Simulation summary

Calculations on Sr-åkermanite (Sr2MgSi2O7) (P-421m) with HSE06 yield a calculated bandgap of 6.33 eV. Experiment gives it an optical gap of 7.29 eV (powder, 10 K, host exciton peak in synchrotron VUV excitation spectrum). With HSE06, we obtain for Ga₂₃Zn₂₄SbO₂₄N₂₄ (#8) a calculated bandgap of 1.73 eV. With r²SCAN, we obtain for TaLaN₃ (#14) a calculated bandgap of 0.76 eV. With HSE06, we obtain for monoclinic TbO₂H (remark: 4f levels left out) a calculated bandgap of 5.57 eV. With HSE06, we obtain for calcite-type AlBO₃ a calculated bandgap of 7.94 eV. With HSE06, we obtain for half-Heusler ScNiSb (F-43m) a calculated bandgap of 0.40 eV. Experiment gives it a band gap of 0.38 eV (Arrhenius fit of resistivity). With HSE06, we obtain for ordered BeSnAs₀.₅P₁.₅ (#5) a calculated bandgap of 1.47 eV. Calculations on In₂SrSe₂S₂ (#70) with HSE06 yield a calculated bandgap of 2.83 eV. With r²SCAN, we obtain for Sn₃Ba₅ (#140) a calculated bandgap of 0.00 eV. With r²SCAN, we obtain for Sm3Ga4 (Immm) (remark: 4f levels left out) a calculated bandgap of 0.00 eV. Calculations on In₂CaP₂ (#194) with DD-r2SCANH with spin-orbit coupling yield a calculated bandgap of 1.28 eV. With DD-RSH-CAM with spin-orbit coupling, we obtain for Sc₃BiS₆ (#11) a calculated bandgap of 2.17 eV. Calculations on CoNa₃O₃ (#2) with r2SCAN+U yield a calculated bandgap of 2.21 eV. With HSE06, we obtain for SnTiO₄ (#113) a calculated bandgap of 3.50 eV. Calculations on Al₆MoHf (#123) with r²SCAN yield a calculated bandgap of 0.00 eV. Calculations on zircon VScO₄ with GW (G0W0@r2SCAN) yield a calculated bandgap of 4.68 eV. Experiment gives VScO4 (I41/amd) an optical gap of 3.49 eV (77 K, lowest band of the luminescence excitation spectrum). With r2SCANh, we obtain for Al₁₈In₁₇ZnP₃₆ (#6) a calculated bandgap of 0.00 eV. With HSE06, we obtain for CaCd4O5 (P-6m2) a calculated bandgap of 1.29 eV. Calculations on BeGeN₂ (#33) with HSE06 yield a calculated bandgap of 4.97 eV. In experiments on BeGeN2 (Pmc21), the band gap is 4.9 eV (powder, diffuse reflectance). With DD-r2SCANH with spin-orbit coupling, we obtain for Ge₂Te₃ (#2) a calculated bandgap of 1.39 eV. Calculations on GaInHgSe₄ (#82) with r2SCAN+rVV10 yield a calculated bandgap of 1.19 eV. Calculations on MgZn3Se4 (I-42m) with HSE06 yield a calculated bandgap of 2.68 eV. With GW (G0W0@r2SCAN), we obtain for BiTlTe₂ (#166) (start: r²SCAN) a calculated bandgap of 0.78 eV. With HSE06, we obtain for Nb₄Mg₃O₁₂F₂ (#166) a calculated bandgap of 4.01 eV. Calculations on Fe₂TaB₂ (#139) with r2SCAN+rVV10 yield a calculated bandgap of 0.00 eV. Calculations on LiAgO (I4/mmm) with HSE06 yield a calculated bandgap of 2.42 eV. With r²SCAN, we obtain for Ga₃Ti (#221) a calculated bandgap of 0.00 eV. As measured, Ga3Ti (tetragonal, I4/mmm) has a band gap of 0 eV (a metal, no gap). Calculations on Ga₇AsSe₂₀ (#8) with rev-vdW-DF2 yield a calculated bandgap of 1.02 eV. Calculations on Ag2HgSnSeS3 (Cm) with HSE06 yield a calculated bandgap of 0.78 eV. With HSE06, we obtain for InSc₂S₄ (#227) a calculated bandgap of 0.00 eV. Calculations on BiGa₈As₇ (#216) with r²SCAN (remark: without spin-orbit coupling) yield a calculated bandgap of 0.22 eV. With HSE06, we obtain for ZrTeS (#164) a calculated bandgap of 0.00 eV.